DFT results

We ran PBEsol on ScAlSn (space group I4/mmm) and found that its density of states within about 0.2 eV of the Fermi level is 0.468 states/eV per atom, its elastic constant C11 is 130.3 GPa, its elastic constant C12 is 66.59 GPa, its elastic constant C13 is 34.83 GPa, its elastic constant C33 is 166.5 GPa and its elastic constant C44 is -3.48 GPa. When triclinic ordered Cd0.5Zn0.5SiSb0.5P1.5 (space group P1) is calculated with PBEsol+D3(BJ), the calculated smallest direct gap is 0.888 eV. We ran MACE-MPA-0 (machine-learned potential) on monoclinic Na2LiO3 (space group Cm) and found that its volume is 13.3 Å³/atom. We ran LDA on ZrTi2SnS8 (space group P2/m) (remark: doubtful: it includes the strain energy of another functional's geometry) and found that its energy of formation is -1.27 eV/atom. We ran HSE06 on cubic WCr2 (space group Fd-3m) (remark: without LO-TO splitting) and found that its top optical phonon is 426 cm-1. We ran SevenNet-l3i5 (machine-learned potential) on zinc-blende SiGe (space group F-43m) (+2.25% uniaxial strain along [110], other dimensions held) (remark: without LO-TO splitting) and found that its top optical phonon is 332 cm-1. When Si0.5Ge0.5 (diamond-type random alloy, Fd-3m) is measured, the highest zone-centre phonon is 490 cm⁻¹ (film, 300 K, Raman scattering). We ran HSE06 on cubic ordered MgAuAl0.25Ga0.75 (space group P-43m) and found that its bulk modulus is 76 GPa. We ran LDA on CoB (space group Pnma) and found that its volume is 7.3 Å³/atom. When it is measured, the volume is 7.86 Å³/atom (diffraction). When tetragonal GaB4P4Sb (space group I-4) is calculated with MS0, the calculated band gap is 1.60 eV. We ran PBEsol on NiAs-type PtSn (space group P6_3/mmc) ((0001)-plane biaxial strain: +0.75%) and found that its calculated band gap is 0.00 eV. Experimentally, unstrained PtSn (B8_1, P63/mmc) has a band gap of 0 eV (a metal, no gap). We ran r2SCAN on baddeleyite-type NbNO (space group P21/c) and found that its lattice constant a is 4.982 Å, its lattice constant b is 5.039 Å, its lattice constant c is 5.196 Å, its density is 6.349 g/cm³, its mean distance to the nearest neighbour is 2.008 Å and its β of the conventional cell is 99.71 °. Measurements on it find a = 4.97, b = 5.033, c = 5.193 Å (298 K, X-ray diffraction, on the paper's own axes). We ran PBEsol+D3(BJ) on trigonal La3O2S (space group P-3m1) (at the lattice parameters of La3N2S) and found that its calculated band gap is 0.00 eV.